Formula & Symmetry & Case & Theory & Remark & Result & experiment \\
\hline
ordered Ba0.5Sr0.5TiO3 & No. 99 & +1.5% biaxial strain in the (001) plane & PBEsol & - & E_strain 5.276 meV/atom; mean biaxial stress (tension positive) 4.765 GPa & - \\
Ta2NiLi2O7 & No. 63 & - & PBE+U & - & maximum atom-resolved spin moment 1.800 μB & - \\
BN & F-43m & - & GW (G0W0 from PBE) & - & calculated minimum direct band gap 10.90 eV & BN (hexagonal (layered), P63/mmc): smallest direct gap = 6.42 eV (film, 300 K, photocurrent excitation spectroscopy) \\
GeSc2SeTe3 & - & atomically thin sheet, +0.5% biaxial strain in its plane & rev-vdW-DF2 & - & E_strain 0.325 meV/atom; mean in-plane 2D stress (positive = tensile) 0.603 N/m & - \\
ZnK4P2 & No. 166 & +1.5% biaxial strain in the (0001) plane & B3LYP & - & calculated minimum direct band gap 2.148 eV & - \\
La3AgSiS7 & P63 & -0.5% biaxial strain in the (0001) plane & HSE06 & - & calculated minimum direct band gap 3.113 eV & - \\
ordered Cd0.5Zn0.5Se0.5Te0.5 & No. 156 & +1% biaxial strain in the (0001) plane, other dimensions held & PBEsol & - & min. optical phonon freq. at Γ (imag. as negative) 36.27 cm-1 & - \\
ordered Ge0.125Si0.875 & No. 160 & +1% biaxial strain in the (0001) plane & CHGNet 0.3.0 (machine-learned potential) & - & E_strain 1.326 meV/atom; mean biaxial stress (tension positive) 0.984 GPa & - \\
ordered Ga0.75Al0.25As & No. 6 & +3% shear strain between [001] and [100] & LDA & - & effective mass of electrons 0.06 m₀ & - \\
AlFe3O6 & No. 146 & - & rigid-ion Morse (force field) & - & GH 120.1 GPa; isotropic Young's modulus in the Voigt–Reuss–Hill (VRH) scheme 309.0 GPa; C11 415.6 GPa; C12 169.1 GPa; C13 157.0 GPa; C33 375.2 GPa & - \\
BaNa2NCl & No. 123 & - & r2SCAN & - & volume per atom 24.5 Å3/atom & - \\
cubic perovskite potassium niobium oxide & - & - & PBEsol & - & enthalpy of formation -2.64 eV/atom & KNbO3 (orthorhombic perovskite, Amm2): formation enthalpy = -1336 kJ/mol (powder, 298 K, oxide melt solution calorimetry with thermochemical cycle) \\
ordered Na0.5Li0.5TaO3 & No. 146 & - & PBE & - & a-axis length 5.398 Å; cell parameter along the c axis 13.89 Å; density 6.931 g/cm3; mean NN distance 2.001 Å; shortest bond length from O to its first coordination sphere 1.930 Å; longest O–X distance (X = first-shell neighbor) 2.320 Å & - \\
CoIr & No. 12 & - & MACE-MPA-0 (machine-learned potential) & - & min. optical phonon freq. at Γ (imag. as negative) 100.8 cm-1 & - \\
ordered Sn0.125Si0.875 & No. 6 & - & PET-OMat-S (machine-learned potential) & - & bulk modulus B0 77 GPa & - \\
Mn2Cs2Ge2O7 & No. 162 & - & r2SCAN & - & net magnetic moment μ 0.00 μB per atom & - \\
WSnO5 & No. 107 & at 3 GPa & PW91 & - & volume per atom 18.6 Å3/atom & - \\
Be2Na2O3 & No. 14 & +3.38% shear strain between [001] and [010] & HSE06@PBE & - & calculated energy gap 6.18 eV & - \\
PSe2F & No. 38 & - & PET-MAD-S 1.6 (machine-learned potential) & - & min. optical phonon freq. at Γ (imag. as negative) -482.3 cm-1 & - \\
hexagonal lithium antimonide & - & - & PBE & - & C33 73.53 GPa; C44 15.88 GPa; Poisson's ratio (Voigt–Reuss–Hill average) 0.174; isotropic aggregate VP 4.511 km/s; transverse sound velocity vt of the polycrystalline aggregate 2.834 km/s; Debye temperature (elastic) 343.6 K & - \\
SnSiO4 & F-43m & - & PBE+U & doubtful & mh* (harmonic average over directions) 2.499 m₀ & - \\
SiC & P-6m2 & - & PBE & - & volume per atom 9.2 Å3/atom & SiC (24-layer polytype, R3m): volume = 10.37 Å³/atom (diffraction) \\
Al6TaTi & No. 65 & - & EAM (force field) & - & min. optical phonon freq. at Γ (imag. as negative) -52.78 cm-1 & - \\
AlYSc2O6 & No. 187 & - & SCAN & - & effective mass of electrons 0.63 m₀ & - \\